compound & symmetry & system & experiment & functional & result \\
\hline
B8Se12S3I6 & P63/m & - & - & r²SCAN+rVV10 & formation energy per atom -0.15 eV/atom \\
ordered SnAs$_{0.5}$P$_{0.5}$ & P4/mmm, tetragonal & no spin & - & r²SCAN & theoretical density 6.30 g/cm³; cohesive energy of the solid 3.21 eV/atom; N(E$_{F}$) 0.329 per eV per atom \\
ordered Sr$_{0.2}$Ca$_{0.8}$O & R$\bar{3}$m, rhombohedral & - & - & HSE & calculated minimum direct band gap 5.41 eV; theoretical density 3.77 g/cm³; energy above the convex hull of competing phases 17 meV per atom \\
Ca(BH4)2 & C2 & - & Ca(BH4)2 (phase not stated): density 1.069 g/cm³ & r²SCAN & theoretical density 1.16 g/cm³; cohesive energy of the solid 3.39 eV/atom \\
TbAsO4 & I41/amd & - & - & GGA-PBE & formation energy per atom -2.37 eV/atom \\
Ba$_{2}$EuO$_{6}$Ta & R$\bar{3}$, rhombohedral & - & - & the free ion's multiplets & μ$_{eff}$ (free f ion, 300 K) 3.1 μ_B \\
cesium hexafluorohafnate & P$\bar{3}$m1, trigonal & - & volume 19.65 Å³/atom (diffraction) & GGA-PBEsol & volume per atom 19.3 Å³ per atom \\
Rb2Sn2O3 & R-3m & - & - & r²SCAN & formation energy per atom -1.57 eV/atom \\